Compound; Space group; System; Theory; Remark; Result; expt.
AuKRbSb; No. 40; -; LDA; -; hole mass (harmonic mean over directions) 1.059 m_e; -
Lu₂STe; No. 166; -; LDA+SOC; -; "density of states within about 0.2 eV of the Fermi level 0.368 states/eV per atom; mean Fermi velocity 3.569 10⁵ m/s"; -
BInLi₂S₄; No. 82; -; HSE06; without LO-TO splitting; highest zone-center phonon frequency 644 cm⁻¹; -
NbO₇Sr₂Ta; No. 8; -; MACE-MPA-0+D3(BJ) (machine-learned potential); -; formation energy -3.09 eV per atom; -
O₂Pb₃Y₆; No. 139; -; LDA; -; lowest optical phonon at the zone centre (negative if imaginary) 44.33 cm⁻¹; -
AlGa₂LaO₆; No. 148; -; HSE06; -; computed smallest direct gap 5.619 eV; -
OSSn; No. 18; -; rVV10; -; volume 19.7 Å³ per atom; -
BrHTeZr; No. 160; -; HSE06+D3; -; volume 21.2 Å³ per atom; -
AgNi₂V; No. 123; -; LDA; doubtful; mean Fermi velocity 2.910 10⁵ m/s; -
Cu4AlGaS6; Cm; +2.4% biaxial strain in the (001) plane; PBEsol; -; lowest optical phonon at the zone centre (negative if imaginary) 67.82 cm⁻¹; -
Ti2PtNiGe2; R3m; -2% uniaxial strain along [0001]; HSE06; -; computed band gap 1.15 eV; -
FeSi-type RuSi; P213; +1% uniaxial strain along [110], other dimensions held; PBEsol; -; computed smallest direct gap 0.329 eV; unstrained RuSi (P213): band gap 0.26 eV (electrical transport)
CaF₆InV; No. 149; -2.25% axial strain along [0001] at fixed cross-section; HSE06; -; lowest optical phonon at the zone centre (negative if imaginary) 54.98 cm⁻¹; -
O₂Si; No. 72; biaxially strained by -3.6% in the (010) plane; PBEsol; -; volume 12.6 Å³ per atom; unstrained O2Si (P3121): volume 12.56 Å³/atom (diffraction)
CdCs₂S₂; No. 72; biaxially strained by +1.6% in the (010) plane; PBEsol; -; "lowest optical phonon at the zone centre (negative if imaginary) 36.27 cm⁻¹; mean electronic relative permittivity 4.172; long-wavelength refractive index (mean over directions) 2.042"; -
gamma-Ge₃N₄; -; -; r2SCAN+D3(BJ)-ATM; -; static dielectric constant 14.6; Ge3N4 (phase not stated): static permittivity 6.5 (film)